Computed values

dodecacalcium hepta-aluminate (Ca12Al14O33) in No. 82 | revPBE+D3 | highest phonon at Γ with LO-TO splitting: 911 cm⁻¹
half-Heusler TiCoSb in F-43m | r2SCAN | magnetic moment: 0.00 μB per atom
B2 HfCo | PBEsol | volume: 15.1 Å³ per atom; vs experiment: volume 15.84 Å³/atom (diffraction)
strontium magnesium tetrafluoride (SrMgF4) in No. 4 | BLYP | formation energy: -3.87 eV per atom